Compound & Symmetry & System & Method & Remark & Result & experiment \\
\hline
Ti3VO8 & Cmmm & - & hybrid DFT (HSE06) & - & maximum local spin moment 0.790 μB & - \\
CuAl$_{7}$ & Pmmm, #47 & - & PBE+D4 & doubtful & DOS near E$_{F}$ (about ±0.4 eV) 0.364 states/eV per atom & - \\
Si$_{2}$N$_{2}$O (disilicon dinitride oxide) & Cmc2$_{1}$, #36 & - & DFT (PBEsol) & - & unit-cell parameter a 8.926 Å; b 5.520 Å; c-axis length 4.867 Å & a = 8.891, b = 5.478, c = 4.83 Å (diffraction, on the paper's own axes) \\
SnSSe & P3m1, #156 & nanosheet, 2-layer stack & HSEsol & - & electron affinity χ 5.09 eV & - \\